When Al2STeSe in Cc is calculated with SCAN+rVV10, the E$_f$ is -0.89 eV/atom. When SiGe in P$\bar{6}$m2, #187 (+2.4% shear, axes [0001] and [11$\bar{2}$0]) is calculated with GFN1-xTB (tight binding) (remark: without LO-TO splitting), the highest Γ-point phonon frequency is 371 cm⁻¹. Experimentally, Si0.5Ge0.5 (diamond-type random alloy, Fd-3m) has a highest zone-centre phonon of 490 cm⁻¹ (film, 300 K, Raman scattering). When HfTi$_3$O$_8$ in C222, #21 is calculated with r²SCAN, the V/N is 12.1 A^3/atom. We ran HSE12 on ZnMoN$_2$ in P6$_3$/mmc, #194 (under biaxial strain of +1% in the (0001) plane) and found that its calculated lowest direct band-gap energy E$_{dir}$ is 2.640 eV.